Computed values

We ran revTPSS on monoclinic TiGe2O6 (C2) and found that its calculated bandgap energy is 4.2 eV.

We ran optB88-vdW on a neutral Li vacancy in ferroelectric LiTaO3 (R3c) (40-atom cell) and found that its total magnetic moment per cell is 0.999 Bohr magnetons and its maximum spin magnetic moment on a single atom is 0.117 Bohr magnetons.

When the neutral Si_Ge defect in tetragonal ordered PtGe0.5Si0.5 (P4mm) (supercell of 32 atoms) is calculated with RPBE, the D(E) averaged from about 0.4 eV below to about 0.4 eV above E_F is 0.187 states/eV per atom.

We ran PET-OMat-S (machine-learned potential) on monoclinic AgAlSeTe (Cc) and found that its minimum optical phonon frequency ω_min at the Γ point (imaginary modes negative) is 27.94 cm⁻¹.

When hexagonal K-Ni-In compound KNi2In9 (P6/mmm) is calculated with DFT (LDA), the D(E) averaged from about 0.4 eV below to about 0.4 eV above E_F is 0.332 states/eV per atom.

We ran r2SCAN+D3(BJ) on monoclinic Li4Cd2SiGeO8 (Pm) (remark: doubtful: it includes the strain energy of another functional's geometry) and found that its ΔH_f is -2.2 eV/atom.

When a freestanding sheet of orthorhombic GeSe (1-layer-thick film) is calculated with rev-vdW-DF2, the mean nearest-neighbour distance is 2.539 angstrom, the out-of-plane distance between the outermost atoms is 2.603 angstrom, the a-axis lattice constant is 3.958 angstrom and the unit cell dimension b is 4.231 angstrom.

We ran DFT-PBE on rhombohedral cobalt platinum silicide CoPtSi4 (R-3m) and found that its a-axis lattice constant is 3.910 angstrom and its unit-cell parameter c is 19.73 angstrom.

When the neutral V_Se defect in cubic zinc chromium selenide ZnCr2Se4 (Fd-3m) (supercell of 28 atoms) is calculated with DFT-r2SCAN, the avg. 1NN radial relaxation around the defect (+ outward, − inward) is 0.253 angstrom and the largest atomic shift in the host crystal is 0.641 angstrom.

When MgZnSe2 (P3m1) is calculated with PBE+D4, the calculated bandgap energy is 1.6 eV.

When tetragonal vanadium molybdenum carbide VMoC (I-4m2) is calculated with PET-OMAD-S (machine-learned potential), the incompressibility is 195 GPa.

When the Hg_Ga defect in chalcopyrite AgGaSe2 (1 out of 8) is calculated with DFT (LDA), the calculated widest DOS gap near the Fermi level E_F is 0.200 eV and the calculated energy separation between the highest filled and lowest empty states is 0.000 eV. In the lab, undoped AgGaSe2 (I-42d) shows a band gap of 1.7 eV (optical absorption edge).